Simulation summary

tetragonal Be2SnSiAs4 (I-4, tetragonal), Al substituting for Si, defect formation energy minimized over growth conditions; r2SCAN with HSE06 band edges; formation energy at the VBM for charge state 0 0.44 eV; formation energy at the VBM for charge state -1 0.47 eV
Ca2NiPtO6 (C2/m), (001) surface, ending in half a plane of Ni over O, from the bulk band edges; hybrid DFT (HSE06); EA 4.79 eV
tetragonal ordered ZnTe0.2Se0.8(001) surface (I-4m2, tetragonal), terminated by half a layer of Zn, with Se, Zn, Se, Zn, Se, Zn and Te beneath, from the bulk band edges; hybrid DFT (HSE06); EA 3.58 eV
tetragonal ordered Hf0.5Zr0.5O2(114) surface (I4_1/a, tetragonal), terminated by half a layer of O, with half a layer of O and HfZr beneath; DFT (r2SCAN); shift of the outer O atoms toward the vacuum, relative to the slab midplane 0.11 angstrom
sellaite (magnesium difluoride), interstitial Mg; r2SCAN with HSE06 band edges (remark: further charges may be stable); photoluminescence linewidth at 300 K for recombination of a valence-band hole with the defect in charge state 0 0.89 eV
MoNCl3 (P-1); r2SCAN+rVV10; mean atomic volume 24.5 A^3/atom; vs measured: volume 24.49 Å³/atom (diffraction)
orthorhombic La3BO3N2(001) surface (Pnma, orthorhombic), La-terminated, with O beneath; DFT (r2SCAN); E_CBM − ESS (lowest unoccupied surface state) 0.20 eV; mean of the two principal surface stresses (tension positive) 1.1 N/m
trigonal Nb3TeCl7 (P-3m1, trigonal); r2SCAN+rVV10; formation energy per atom -1.55 eV atom⁻¹
trigonal Ba2Mg12Sn7(11-20) surface (P-3, trigonal), terminated by half a layer of Ba2Sn, with Mg beneath; DFT (r2SCAN); work function 3.22 eV
orthorhombic CeYbS3(100) surface (Cmcm, orthorhombic), CeYbS3-terminated, with CeYbS3 beneath; DFT (r2SCAN); specific surface energy 1.00 J/m²
Ba2Ge (Pnma), C on Ge's site; r2SCAN with HSE06 band edges (remark: further charges may be stable); (1+/2+) level relative to the valence band maximum 0.03 eV; (1+/2+) level's depth below the conduction band minimum 0.28 eV
ScI3 (R-3), Mg on Sc's site, in the growth that favours it most; r2SCAN+rVV10 with HSE06 band edges (remark: further charges may be stable); formation energy at the VBM for charge state 0 1.74 eV; formation energy at the VBM for charge state -1 2.40 eV
sinoite (disilicon dinitride oxide), pair made of P substituting for Si and C substituting for N; PBE0; E_bind for C_{N}× + P_{Si}• -> (C_{N}-P_{Si})• (positive means attraction) 0.45 eV; E_bind for C_{N}′ + P_{Si}• -> (C_{N}-P_{Si})× (positive means attraction) 1.72 eV; E_bind for C_{N}′ + P_{Si}′ -> (C_{N}-P_{Si})′′ (positive means attraction) -0.26 eV
monoclinic SrBi2O4 (C2/m, monoclinic), Sn substituting for Bi, most favourable growth environment for this defect, position 4i, (x, y, z) = (0.42, 0, 0.73); r2SCAN+rVV10 with HSE06 band edges; formation energy at the VBM for charge state +1 -0.34 eV; formation energy at the VBM for charge state 0 1.95 eV; formation energy at the VBM for charge state -1 3.81 eV
Lu2Ru1.5Sn0.5O7 (Fd-3m, cubic), statistically disordered mixed crystal; DFT (r2SCAN); mean atomic volume 11.8 A^3/atom
Hf(S1−xSex)2 (x = 0.111) (P-3m1, trigonal), statistically disordered mixed crystal; hybrid DFT (HSE06); computed fundamental gap including spin–orbit effects 1.72 eV; lowest direct bandgap Eg^dir at the computed k-points 2.71 eV; computed band gap bowing parameter 0.41 eV